Rb2NaAl3F12 (P21/m): calculated and measured properties

Volume
- calculated, r²SCAN: 13.49 Å³/atom
- lab: 13.57 Å³/atom (diffraction)